We ran r2SCAN+rVV10 on Ba3Ta2S6 (Pm) (no spin) and found that its formation energy is -1.8 eV/atom.
When CaBi₂Se₄ (R3̄m) is calculated with r2SCAN+rVV10, the formation energy is -1.0 eV/atom.
We ran r2SCAN+rVV10 on TiNiAl₂ (Cmcm) and found that its formation energy is -0.5 eV/atom.
We ran r2SCAN+U on calcium manganate (CaMnO₃) (Pnma) and found that its formation energy is -2.5 eV/atom. As measured, CaMnO3 (Pnma) has a formation enthalpy of -1238 kJ/mol, or -2.566 eV/atom (powder).